Calculated properties

crystal & space group & system & experiment & functional & remark & result \\
\hline
CeNiSi2 & #63 & - & band gap = 0 eV (a metal, no gap) & DFT-PBEsol & - & calculated bandgap energy 0.00 eV \\
AuCl (gold(I) chloride) & - & atomically thin sheet, fixed AuBr cell & - & DFT-HSE06 & - & IP 6.58 eV \\
wurtzite aluminum phosphide & - & -3.6% (11-20) biaxial strain, out-of-plane dimension fixed & - & MACE-MPA-0+D3(BJ) (machine-learned potential) & - & energy difference ΔE with respect to the unstrained lattice 39.54 meV per atom; average in-plane normal stress (+ tensile, − compressive) -9.233 GPa \\
MnSe (manganese selenide) & #194 & - & MnSe (P63mc): volume = 24.70 Å³/atom (diffraction) & DFT-r2SCAN & - & cell volume per atom 19.7 A^3/atom \\
trigonal tellurium & #154 & - & longitudinal speed of sound = 2610 m/s (hexagonal, 293 K), transverse speed of sound = 1.41 km/s (polycrystal, 98% dense, ultrasonic pulse-echo), Debye temperature = 153 K (low-temperature value) & MACE-MPA-0 (machine-learned potential) & doubtful: it relaxed to a cell whose proportions differ from the given one's by over 8% & longitudinal sound speed in the polycrystalline material 2.914 km/s; v_t (polycrystal) 1.242 km/s; elastic Debye temperature θ_D 130.8 K \\
Al4As3Sb & #8 & (010) biaxial strain, ε = +0.5% & - & HSE06@PBE & - & calculated minimum direct band gap 1.565 eV \\
Mg6GeZnSe8 & C2/m & - & - & DFT-PBE & - & density 4.526 g/cm³; average nearest-neighbor distance ⟨d_NN⟩ 2.741 angstrom; length of lattice vector a 13.52 angstrom; b 7.795 angstrom; c 6.761 angstrom; β (conventional cell) 109.5 deg \\
TaNbP2 & #44 & (100) biaxial strain, ε = +1% & - & DFT-PBE & - & cell volume per atom 16.2 A^3/atom \\
SnPb2S3 & #71 & (001) biaxial strain, ε = +1.5% & - & LAK & - & energy difference ΔE with respect to the unstrained lattice 3.707 meV per atom; average in-plane normal stress (+ tensile, − compressive) 1.440 GPa \\
tetragonal YNbO4 & I41/a & - & density = 5.7 g/cm³ (fergusonite, tetragonal, natural mineral), a = 5.16, c = 10.89 Å (fergusonite-(Y), scheelite type) & DFT-PBEsol & - & density 5.616 g/cm³; average nearest-neighbor distance ⟨d_NN⟩ 1.948 angstrom; length of lattice vector a 5.170 angstrom; c 10.88 angstrom; ⟨d⟩ from the Nb site to its 4 NNs 1.874 angstrom \\
KNbO3 (potassium niobate) & #38 & - & - & GW (G0W0 from PBE) & - & calculated minimum direct band gap 4.066 eV \\
KLiAu2S2 & #38 & (001) biaxial strain, ε = +1.6% & - & DFT-PBE & doubtful & length of lattice vector a 6.534 angstrom \\
WAsBr & - & atomically thin sheet, in-plane ε_xx = ε_yy = +2% & - & PET-OMAD-S (machine-learned potential) & without LO-TO splitting & highest-frequency Γ mode without LO–TO splitting 249 1/cm \\
Sn2PbSi5 & #35 & - & - & PET-OMat-S (machine-learned potential) & - & Voigt–Reuss–Hill shear modulus 30.14 GPa; Hill Young's modulus E_H 76.80 GPa \\
HfSnS2Te2 & - & atomically thin sheet, -1.5% in-plane uniaxial strain perpendicular to the shortest lattice vector & - & RPBE & - & density of states within about 0.2 eV of the Fermi energy 0.253 states/eV per atom \\
AlBAs2 & #187 & - & - & DFT (LDA) & - & density of states within about 0.2 eV of the Fermi energy 0.072 states/eV per atom \\
10H-zinc sulfide & #186 & uniaxial strain ∥ [0001]: +2.4%, transverse dimensions constant & - & DFT-PBE & - & energy difference ΔE with respect to the unstrained lattice 4.638 meV per atom; uniaxial stress (tension positive) 3.024 GPa \\
Co9Zn2In & #107 & - & - & DFT-PBE & - & length of lattice vector a 3.675 angstrom; c 21.46 angstrom \\
MgZnO2 & #187 & (10-10) biaxial strain, ε = -0.5% & - & DFT-PBEsol & - & static dielectric constant κ 10.8 \\
HfZrTi2O8 & #21 & - & - & DFT-PBE & doubtful & hole effective mass (harmonic mean over directions) 2.732 m0 \\
SiO2 (silica) & #82 & - & SiO2 (amorphous): electron mass = 0.5 m_e (film, tunnelling effective mass, thermally grown thin oxide, Fowler-Nordheim tunnelling) & r2SCAN+D3(BJ) & - & electron effective mass 0.57 m0 \\
BaNi2GeAs & #12 & ordered C2/m structure with 44% unlike-atom pairs & - & LAK & - & density of states within about 0.4 eV of the Fermi energy 0.580 states/eV per atom \\
NbW3Se8 & #187 & (0001) biaxial strain, ε = +2% & - & rVV10 & - & lowest optical-branch frequency at the BZ center (negative for an imaginary mode) 13.50 1/cm \\
MgAg2La & #225 & - & - & PET-OMat-S (machine-learned potential) & - & lowest optical-branch frequency at the BZ center (negative for an imaginary mode) 57.96 1/cm \\
ScSb3Se3Te3 & Cm & - & - & DFT-HSE06 & - & calculated bandgap energy 1.06 eV \\
Sn6SiO8 & #186 & (0001) biaxial strain, ε = -0.8% & - & DFT-PBEsol & - & calculated bandgap energy 1.51 eV \\
LiNbO3-type nickel titanate & - & (0001) biaxial strain, ε = -2% & - & rigid-ion Morse (force field) & - & energy difference ΔE with respect to the unstrained lattice 10.72 meV per atom; average in-plane normal stress (+ tensile, − compressive) -8.652 GPa \\
CsHgAs3O6 & #146 & - & - & HSE06@PBE & - & calculated minimum direct band gap 3.058 eV \\
Se (selenium) & #152 & - & Se (hexagonal, P3121): bulk modulus = 9.1 GPa (298 K) & DFT (LDA) & - & bulk modulus K 39 GPa \\
Cu3Sn & #221 & - & Cu3Sn (Cmcm): volume = 14.29 Å³/atom (293 K, diffraction) & SevenNet-0 (machine-learned potential) & - & cell volume per atom 14.5 A^3/atom \\
TiWN2 & #187 & fixed HfWN2 cell & - & PW91 & - & density of states within about 0.2 eV of the Fermi energy 0.381 states/eV per atom; Fermi-surface average of v_F 2.047 10⁵ m/s \\
Nb3WSi2 & #5 & - & - & DFT-PBE & - & cell volume per atom 15.9 A^3/atom \\